Calculations on beta-tin (I4₁/amd) (+2% isotropic strain within the (001) plane) with PET-MAD-S 1.6 (machine-learned potential) yield a volume of 28.3 Å³/atom. When unstrained Sn (I41/amd) is measured, the volume is 27.05 Å³/atom (diffraction).
Calculations on SnSi3O8 (C2/m) with HSE06@PBE yield a computed band gap of 5.37 eV.
With DFT (PBEsol), we obtain for an atomically thin sheet of TiVS₄ (in the HfVS₄ lattice) a mean distance to the nearest neighbour of 2.393 Å, a height between the outermost atoms of 2.788 Å and a mean distance from the Ti site to its 6 nearest neighbours of 2.424 Å.
With vdW-DF-cx, we obtain for WTi₂SnS₈ (C2/m) (under uniaxial strain of +2% in the [001] direction) a density of states within about 0.4 eV of the Fermi level of 0.388 states/eV per atom.